Computed values

Task: estimate the WC result for B1 ScN.
Answer: average volume per atom 11.2 Å3/atom
When it is measured, the volume is 10.94 Å³/atom (diffraction).

Task: estimate the PET-OMAD-S (machine-learned potential) result for GeCSi6 (Pm, No. 6).
Answer: average volume per atom 17.4 Å3/atom